Calculated properties

Within GGA-PBE, K7VSb4 (Pmn21) is found to have a unit-cell parameter a of 10.92 Å, a b lattice parameter of 9.664 Å and a c of 8.831 Å. Within GGA-PBEsol, Ni2PAs (Amm2) (-1.5% (001) biaxial strain) is found to have a unit-cell parameter a of 4.835 Å, a b lattice parameter of 3.442 Å, a c of 18.53 Å, a ρ of 7.215 g/cm3, an avg. NN distance rNN of 2.317 Å and a minimum first-shell distance around P of 2.264 Å. Ti2SO (Imm2) was studied in GGA-PBEsol, where its unit-cell parameter a equals 2.986 Å, its b lattice parameter equals 6.101 Å, its c equals 5.328 Å, its ρ equals 4.920 g/cm3, its avg. NN distance rNN equals 2.235 Å and its minimum first-shell distance around O equals 2.195 Å. Ti4NbZr3Si8 (Pmm2) (+0.8% (010) biaxial strain) was studied in GGA-PBE, where its unit-cell parameter a equals 3.769 Å, its b lattice parameter equals 7.581 Å, its c equals 9.082 Å, its ρ equals 5.010 g/cm3, its avg. NN distance rNN equals 2.645 Å and its minimum first-shell distance around Ti equals 2.592 Å. Pt2S2SeTe (Cm) (-1% strain applied along the [100] axis) was studied in DFT-LDA, where its unit-cell parameter a equals 11.33 Å, its b lattice parameter equals 3.738 Å, its c equals 6.441 Å, its ρ equals 9.641 g/cm3, its avg. NN distance rNN equals 2.450 Å and its minimum first-shell distance around Te equals 2.626 Å. Within GGA-PBEsol, NiTiZrSi3 (Amm2) is found to have a unit-cell parameter a of 3.595 Å, a b lattice parameter of 3.719 Å, a c of 13.27 Å, a ρ of 5.281 g/cm3 and an avg. NN distance rNN of 2.528 Å. Within GGA-PBEsol, Zn4SnSiO8 (I-4) is found to have a unit-cell parameter a of 7.149 Å, a c of 6.743 Å, a ρ of 5.168 g/cm3, an avg. NN distance rNN of 1.835 Å, a minimum first-shell distance around Zn of 1.931 Å and a largest Zn–ligand distance in the first coordination shell of 2.001 Å. Within GGA-PBEsol, In2GaAs2Sb (P3m1) is found to have a unit-cell parameter a of 4.308 Å, a c of 10.62 Å, a ρ of 5.556 g/cm3 and an avg. NN distance rNN of 2.585 Å. Within GGA-PBE, orthorhombic NaBF4 is found to have a unit-cell parameter a of 6.935 Å, a c of 6.921 Å, a ρ of 2.406 g/cm3, an avg. NN distance rNN of 1.571 Å, a minimum first-shell distance around B of 1.416 Å and a largest B–ligand distance in the first coordination shell of 1.420 Å. Measurements on it find a = 6.842, b = 6.272, c = 6.795 Å (293 K, synchrotron powder XRD, on the paper's own axes) and a density of 2.47 g/cm³ (293.15 K). scheelite-type NaO4I (I41/a) (-1.5% (001) biaxial strain) was studied in GGA-PBE, where its unit-cell parameter a equals 5.351 Å, its c equals 12.39 Å, its ρ equals 4.005 g/cm3, its avg. NN distance rNN equals 1.921 Å, its minimum first-shell distance around Na equals 2.524 Å and its largest Na–ligand distance in the first coordination shell equals 2.671 Å. As measured, unstrained NaO4I (scheelite type, I41/a) has a = 5.32, c = 11.93 Å and a density of 4.174 g/cm³ (single crystal, X-ray density, X-ray diffraction). Within DFT-LDA, MoO3 (Pna21) is found to have a unit-cell parameter a of 5.447 Å, a b lattice parameter of 5.295 Å, a c of 7.151 Å, a ρ of 4.636 g/cm3, an avg. NN distance rNN of 1.771 Å and a minimum first-shell distance around Mo of 1.743 Å. Measurements on MoO3 (orthorhombic, Pnma) find a density of 4.692 g/cm³. AgTmGe (P-62m) was studied in DFT-LDA, where its unit-cell parameter a equals 6.904 Å, its c equals 4.184 Å, its ρ equals 10.08 g/cm3, its avg. NN distance rNN equals 2.747 Å, its minimum first-shell distance around Ge equals 2.657 Å and its largest Ge–ligand distance in the first coordination shell equals 2.939 Å. Experimentally, it has a = 7.05, c = 4.14 Å (hexagonal AlNiZr-type (ordered Fe2P), 300 K, powder X-ray diffraction). Ge2N2O (Cmc21) was studied in GGA-PBE, where its unit-cell parameter a equals 9.436 Å, its b lattice parameter equals 5.843 Å, its c equals 5.182 Å, its ρ equals 4.400 g/cm3, its avg. NN distance rNN equals 1.806 Å and its shortest Ge–X distance (X any atom) equals 1.782 Å. In experiments on it, a = 9.312, b = 5.755, c = 5.105 Å (diffraction, on the paper's own axes). AlGa5N6 (Cm) (-3.6% strain applied along the [010] axis) was studied in GGA-PBE, where its unit-cell parameter a equals 11.88 Å, its b lattice parameter equals 3.088 Å, its c equals 7.673 Å, its ρ equals 5.610 g/cm3, its avg. NN distance rNN equals 1.931 Å and its minimum first-shell distance around N equals 1.899 Å. Within GGA-PBEsol, Mo4MnFeB4 (P4/m) (+2% biaxial strain in the (001) plane) is found to have a unit-cell parameter a of 5.838 Å, a c of 3.089 Å, a ρ of 8.484 g/cm3, an avg. NN distance rNN of 2.143 Å, a minimum first-shell distance around Fe of 2.360 Å and a largest Fe–ligand distance in the first coordination shell of 2.360 Å. Within GGA-PBEsol, AlGa5P2As4 (R3) (at 2 GPa) is found to have a unit-cell parameter a of 6.764 Å, a c of 19.33 Å, a ρ of 4.797 g/cm3, an avg. NN distance rNN of 2.377 Å, a minimum first-shell distance around Ga of 2.352 Å and a largest Ga–ligand distance in the first coordination shell of 2.442 Å. GaInPAs (R3m) was studied in GGA-PBEsol, where its unit-cell parameter a equals 4.080 Å, its c equals 20.00 Å, its ρ equals 5.019 g/cm3 and its avg. NN distance rNN equals 2.427 Å. Al6As5Sb (P3m1) (+1% biaxial strain in the (0001) plane) was studied in GGA-PBE, where its unit-cell parameter a equals 4.152 Å, its c equals 20.07 Å, its ρ equals 3.647 g/cm3, its avg. NN distance rNN equals 2.499 Å, its minimum first-shell distance around As equals 2.482 Å and its largest As–ligand distance in the first coordination shell equals 2.523 Å. RuO2 (P42/mnm) (-1% biaxial strain in the (001) plane) was studied in GGA-PBEsol, where its unit-cell parameter a equals 4.421 Å, its c equals 3.117 Å, its ρ equals 7.253 g/cm3, its avg. NN distance rNN equals 1.921 Å, its minimum first-shell distance around Ru equals 1.921 Å and its largest Ru–ligand distance in the first coordination shell equals 1.970 Å. In experiments on unstrained RuO2 (tetragonal, P42/mnm), a = 4.51, c = 3.11 Å and the density is 7.05 g/cm³ (298 K). ZnNi2La (P63/mmc) was studied in GGA-PBEsol, where its unit-cell parameter a equals 5.194 Å, its c equals 16.16 Å, its ρ equals 8.487 g/cm3, its avg. NN distance rNN equals 2.602 Å, its minimum first-shell distance around La equals 2.907 Å and its largest La–ligand distance in the first coordination shell equals 3.356 Å. Cr2PAs (Pmn21) was studied in GGA-PBE, where its unit-cell parameter a equals 3.149 Å, its b lattice parameter equals 5.535 Å, its c equals 6.079 Å, its ρ equals 6.579 g/cm3, its avg. NN distance rNN equals 2.335 Å and its minimum first-shell distance around P equals 2.293 Å. Zr3GeO8 (I-42m) (+0.8% (001) biaxial strain) was studied in GGA-PBEsol, where its unit-cell parameter a equals 5.043 Å, its c equals 10.37 Å, its ρ equals 5.971 g/cm3, its avg. NN distance rNN equals 1.953 Å, its minimum first-shell distance around O equals 1.790 Å and its largest O–ligand distance in the first coordination shell equals 2.163 Å. Measurements on unstrained Zr3GeO8 (I-42m) find a = 5.005, c = 10.452 Å (diffraction). Within GGA-PBE, PrFeIrSi2 (P4/nmm) is found to have a unit-cell parameter a of 4.127 Å and a c of 9.783 Å. Within GGA-PBEsol, ZnMgO2 (P-4m2) is found to have a unit-cell parameter a of 3.238 Å, a c of 9.039 Å, a ρ of 4.265 g/cm3 and an avg. NN distance rNN of 1.971 Å.